Calculated properties

When δ-titanium dihydride (under 9 GPa) is calculated with r²SCAN, the density of states within about 0.2 eV of the Fermi level is 0.519 states/eV per atom and the mean Fermi velocity is 2.066 10⁵ m/s. We ran DFT-LDA on InBr (Cmcm) and found that its lowest optical phonon at the zone centre (negative if imaginary) is 23.96 cm⁻¹. We ran AM05 on orthorhombic WMo (Cmmm) (+1.6% [001] uniaxial strain) and found that its lowest optical phonon at the zone centre (negative if imaginary) is 143.6 cm⁻¹. We ran GGA-PBE on Ti2CuAl3 (Cm) (+1.5% biaxial strain in the (010) plane, other dimensions held) and found that its calculated band gap is 0.0 eV. We ran GGA-PBE on an atomically thin sheet of chromium silicon telluride (CrSiTe3) (+3% in-plane biaxial strain) and found that its ionization energy is 5.3 eV. We ran PET-OMat-S (machine-learned potential) on CrB-type HfAl (Cmcm) and found that its formation energy is -0.4 eV per atom. Experimentally, HfAl (Cmcm) has a formation enthalpy of -79.79 kJ/mol, or -0.4135 eV/atom (direct synthesis calorimetry). We ran r2SCAN+rVV10 on monoclinic TiSnSe4 (P2/m) (remark: doubtful: it includes the strain energy of another functional's geometry) and found that its formation energy is -0.8 eV per atom. We ran PBE+D3(BJ) on rhombohedral Al2NP (R3m) ((0001) in-plane biaxial strain of -2%) and found that its lowest optical phonon at the zone centre (negative if imaginary) is 147.8 cm⁻¹. We ran PET-MAD-S 1.6 (machine-learned potential) on TaNbO5 (P21/m) (-0.8% biaxial strain in the (001) plane) and found that its energy relative to the unstrained cell is 1.438 meV/atom and its mean in-plane stress, positive in tension is -2.113 GPa. When monoclinic Zn2SSe (Cm) ((100) in-plane biaxial strain of +1%) is calculated with Stillinger-Weber (force field), the volume is 22 Å³ per atom. When orthorhombic TmGdFe2Ni8 (Pmm2) is calculated with PBE+U, the volume is 14 Å³ per atom. We ran GGA-PBEsol on TlAuAs2 (P4/mmm) and found that its volume is 22 Å³ per atom. When SnWO5 (Pm) is calculated with GGA-PBE, the electron effective mass is 0.47 electron masses. We ran r²SCAN on tetragonal lutetium niobate (LuNbO4) (I4_1/amd) (keeping the DyNbO4 lattice) and found that its calculated band gap is 4.5 eV. We ran GGA-PBE on hexagonal SmCoNi3C (P6/mmm) and found that its lattice constant a is 5.057 Å and its lattice constant c is 6.798 Å. We ran MACE-MPA-0+D3(BJ) (machine-learned potential) on monoclinic Cs2GeSe3 (C2/m) and found that its volume is 38 Å³ per atom. When cubic Al4As3P (P-43m) is calculated with DFT-LDA (remark: without LO-TO splitting), the highest zone-center phonon is 403 cm⁻¹. We ran GGA-PBEsol on an atomically thin sheet of In6TeSSe4 (remark: doubtful) and found that its electron affinity is 4.2 eV. When Ba2In2O5 (Ima2) is calculated with GGA-PBEsol, the lattice constant a is 16.53 Å, the lattice constant b is 6.141 Å, the lattice constant c is 5.959 Å, the density is 6.417 g/cm³, the mean distance to the nearest neighbour is 2.210 Å and the shortest distance from In to its first shell of neighbours is 2.044 Å. In the lab, it shows a = 16.754, b = 6.105, c = 5.973 Å (diffraction, on the paper's own axes). When orthorhombic SnGe (Imm2) (-1% [010] uniaxial strain) is calculated with r²SCAN, the volume is 29 Å³ per atom. When rhombohedral Li4PCl (R-3m) ((0001) in-plane biaxial strain of +2%) is calculated with revPBE+D3(BJ), the electron effective mass is 0.37 electron masses. When CuTlO2 (P4/mmm) (at 12 GPa, started as P4/mmm) is calculated with PBE+D4+U (remark: doubtful), the density of states within about 0.2 eV of the Fermi level is 0.301 states/eV per atom. When PdFePtNi9 (P4mm) is calculated with GGA-PBEsol (remark: doubtful: it includes the strain energy of another functional's geometry), the formation energy is 0.0 eV per atom. When rhombohedral PbSiAs2 (R3m) is calculated with MACE-MPA-0+D3(BJ) (machine-learned potential) (remark: without LO-TO splitting), the highest zone-center phonon is 374 cm⁻¹.